Calculated properties

compound & space group & case & functional & remark & result & experiment \\
\hline
Ru$_{2}$Ca$_{3}$O$_{7}$ & I4/mmm, No. 139 & fixed Sr$_{3}$Ru$_{2}$O$_{7}$ cell & GGA-PBEsol & - & density of states within about 0.4 eV of the Fermi energy 0.506 states/eV per atom; spin polarisation in the vicinity of the Fermi level -10.60 % & - \\
PtCo & P6$_{3}$/mmc, No. 194 & ↑↓↑↓ spin stacking of (0001) planes & LDA & - & density of states within about 0.4 eV of the Fermi energy 1.488 states/eV per atom; highest spin moment of any atom 1.800 μ_B & PtCo (P4/mmm): ordered moment 1.7 μB (for Co, on a powder) \\
CrMo$_{6}$WN$_{8}$ & Pm, No. 6 & ε$_{biax}$ = +2% in the (001) plane, all other strains zero & GGA-PBE & - & density of states within about 0.4 eV of the Fermi energy 0.489 states/eV per atom & - \\
VTiNb$_{2}$S$_{8}$ & Cm, No. 8 & - & r²SCAN & - & density of states within about 0.4 eV of the Fermi energy 0.369 states/eV per atom; spin polarisation in the vicinity of the Fermi level 34.52 %; highest spin moment of any atom 1.547 μ_B & - \\
B$_{6}$N$_{5}$P & Cm, No. 8 & - & PBE+D3(BJ) & - & density of states within about 0.4 eV of the Fermi energy 0.110 states/eV per atom & - \\
Nb$_{2}$ZrTi$_{3}$N$_{6}$ & P3m1, No. 156 & - & WC & - & density of states within about 0.4 eV of the Fermi energy 0.428 states/eV per atom & - \\
W3VS8 & Pmm2 & +3.6% shear strain between [001] and [100] & LDA & - & density of states within about 0.4 eV of the Fermi energy 0.238 states/eV per atom & - \\
MoZr$_{2}$TaB$_{8}$ & Pmmm, No. 47 & - & AM05 & - & density of states within about 0.4 eV of the Fermi energy 0.280 states/eV per atom & - \\
Si$_{8}$C$_{5}$Ge$_{3}$ & Cm, No. 8 & -2.4% uniaxial deformation along [001] & GGA-PBEsol & - & density of states within about 0.4 eV of the Fermi energy 0.109 states/eV per atom; ΔE vs. the undeformed cell 4.699 meV per atom; uniaxial stress σ (positive in tension) -4.731 GPa & - \\
Co3Ni5B4 & Amm2 & at 2 GPa & GGA-PBE & - & density of states within about 0.4 eV of the Fermi energy 0.905 states/eV per atom; spin polarisation in the vicinity of the Fermi level -20.27 %; highest spin moment of any atom 0.620 μ_B & - \\
MoMnN$_{2}$ & P$\bar{6}$m2, No. 187 & - & GGA-PBEsol & - & density of states within about 0.4 eV of the Fermi energy 0.470 states/eV per atom; highest spin moment of any atom 2.006 μ_B & - \\
MnB$_{4}$ & Immm, No. 71 & ↑↓↑↓ spin stacking of (001) planes & LDA & doubtful & density of states within about 0.4 eV of the Fermi energy 0.211 states/eV per atom & - \\
Ta2W2Se7Te & P1 & - & revTPSS & doubtful & density of states within about 0.4 eV of the Fermi energy 0.480 states/eV per atom & - \\
V$_{3}$Ti$_{3}$C$_{4}$Si$_{2}$ & P3m1, No. 156 & - & r²SCAN & - & density of states within about 0.4 eV of the Fermi energy 0.428 states/eV per atom & - \\
NbHfSi$_{2}$O$_{8}$ & P2, No. 3 & - & r²SCAN & doubtful: the average over energy may be far from the value at the Fermi level itself, and can even change the other way & density of states within about 0.4 eV of the Fermi energy 0.311 states/eV per atom & - \\
AuSbAsBr & P3m1 & at 2 GPa & RPBE & - & density of states within about 0.4 eV of the Fermi energy 0.440 states/eV per atom & - \\
Pb$_{2}$Ag$_{5}$O$_{6}$ & P$\bar{3}$1m, No. 162 & sheared by +6.75% between the [0001] and [11$\bar{2}$0] axes & TPSS & - & density of states within about 0.4 eV of the Fermi energy 0.102 states/eV per atom & - \\
Ta$_{5}$Ti$_{3}$C$_{4}$ & P3m1, No. 156 & - & r²SCAN & doubtful: the average over energy may be far from the value at the Fermi level itself, and can even change the other way & density of states within about 0.4 eV of the Fermi energy 0.591 states/eV per atom & - \\
ZrHfAl$_{4}$C$_{5}$ & R3m, No. 160 & ε$_{biax}$ = +2.4% in the (0001) plane, all other strains zero & vdW-DF2 & - & density of states within about 0.4 eV of the Fermi energy 0.152 states/eV per atom & - \\
CsGa7 & R-3m & -1% uniaxial strain along [0001] & GGA-PBEsol & - & density of states within about 0.4 eV of the Fermi energy 0.192 states/eV per atom; ΔE vs. the undeformed cell 0.783 meV per atom; uniaxial stress σ (positive in tension) -0.894 GPa & - \\
Hf3CN2 & C2/m & - & r²SCAN & - & density of states within about 0.4 eV of the Fermi energy 0.246 states/eV per atom; energy difference ΔE with respect to the C2/m arrangement having 50% dissimilar-atom pairs 8.811 meV per atom & - \\
ordered Ta$_{0.5}$Nb$_{0.5}$Al$_{3}$ & C2/m, No. 12 & ordered C2/m structure with 50% unlike-atom pairs & GGA-PBE & - & density of states within about 0.4 eV of the Fermi energy 0.161 states/eV per atom & - \\
AuCoCu$_{2}$P$_{2}$ & Pmn2$_{1}$, No. 31 & - & PW91 & - & density of states within about 0.4 eV of the Fermi energy 0.520 states/eV per atom & - \\
SnPb5C4Ge2 & P3m1 & - & GGA-PBE & - & density of states within about 0.4 eV of the Fermi energy 0.239 states/eV per atom & - \\
Sn$_{3}$VS$_{7}$Se & P3m1, No. 156 & +1% equibiaxial strain in (0001) & r²SCAN & - & density of states within about 0.4 eV of the Fermi energy 0.265 states/eV per atom; spin polarisation in the vicinity of the Fermi level 78.17 %; highest spin moment of any atom 1.465 μ_B & - \\
Sc$_{5}$Si$_{3}$ & P6$_{3}$/mcm, No. 193 & - & optB88-vdW & - & density of states within about 0.4 eV of the Fermi energy 0.707 states/eV per atom & - \\
ordered ZrSe$_{0.5}$Te$_{1.5}$ & P$\bar{3}$m1, No. 164 & - & LDA & - & density of states within about 0.4 eV of the Fermi energy 0.505 states/eV per atom & - \\
Ta$_{2}$NbTiSi$_{8}$ & C222, No. 21 & -2.4% equibiaxial strain in (010) & r²SCAN & - & density of states within about 0.4 eV of the Fermi energy 0.274 states/eV per atom & - \\
Sn$_{6}$CuAu$_{2}$In$_{3}$ & P$\bar{3}$m1, No. 164 & fixed Pd$_{3}$Au$_{2}$CuSn$_{6}$ cell & GGA-PBE & - & density of states within about 0.4 eV of the Fermi energy 0.369 states/eV per atom & - \\
Cr$_{3}$O & P$\bar{3}$1c, No. 163 & -1.2% uniaxial deformation along [0001] & GGA-PBEsol & - & density of states within about 0.4 eV of the Fermi energy 1.103 states/eV per atom; ΔE vs. the undeformed cell 0.573 meV per atom & - \\
AlTaSe4 & P-6m2 & - & LDA & doubtful & density of states within about 0.4 eV of the Fermi energy 0.687 states/eV per atom & - \\
ordered NiGe$_{0.25}$Si$_{0.75}$ & P2$_{1}$/m, No. 11 & fixed Pt$_{4}$GeSi$_{3}$ cell & GGA-PBE & - & density of states within about 0.4 eV of the Fermi energy 0.432 states/eV per atom & - \\